| compound | space group | case | functional | result | observed |
|---|---|---|---|---|---|
| ZnNi4O8 | R-3m, rhombohedral | - | spin-polarised G₀W₀@HSE06 | energy of the lowest unoccupied d state relative to the CBM (G0W0 on HSE06) 0.00 eV | - |
| ScInS3 | Cmc21 | (010) surface | r2SCAN+rVV10 | IP 6.7 eV | - |
| CsLiCdTe2 | I-4m2, tetragonal | - | hybrid DFT (HSE06) | computed minimum vertical gap between the valence and conduction bands 2.42 eV; bandgap calculated with spin–orbit coupling (SOC) 2.15 eV | - |
| quartz (silica) | P3221, trigonal | - | DFT (r2SCAN) | heat of formation -3.0 eV/atom | formation enthalpy = -911 kJ/mol (α quartz, 298.15 K) |
| LiGaO2 | Pna21 | - | G₀W₀@r2SCAN | minimum direct gap from r²SCAN-based G₀W₀ 6.20 eV; minimum direct gap minus fundamental gap from G0W0 on top of r2SCAN 0.00 eV | band gap = 5.6 eV (powder, optical band gap) |
| BaCo2Ge2 | I4/mmm | (105) surface, no spin | DFT (PBEsol) | work function 3.1 eV | - |
| Sr2Cu6P5 | I4/mmm, tetragonal | (107) surface plane | DFT (PBEsol) | surface energy γ 0.7 J m-2 | - |
| SrSiF6 | R-3m | - | DFT (r2SCAN) | heat of formation -3.8 eV/atom | - |
| K2TeS4 | C2/m, monoclinic | (110) surface plane | r2SCAN+rVV10 | IP 3.9 eV | - |
| tetragonal chromium monoboride | - | - | DFT (r2SCAN) | density 6.33 g/cm^3; energy relative to competing phases -60 meV atom⁻¹; E_coh 5.26 eV/atom; N(E_F) 0.47 per eV per atom | density = 6.14 g/cm³ (tetragonal) |
| iron pyroborate | P-1, triclinic | - | r2SCAN+U | maximum local moment m_max 3.43 Bohr magnetons; saturation magnetisation μ_0M_s 0.00 T; energy change from FM to the most stable non-FM ordering -4 meV per magnetic atom | - |
| HfZr2Ni | Cmcm, orthorhombic | - | DFT (r2SCAN) | shear modulus 39 GPa; Young's modulus of elasticity 104 GPa | - |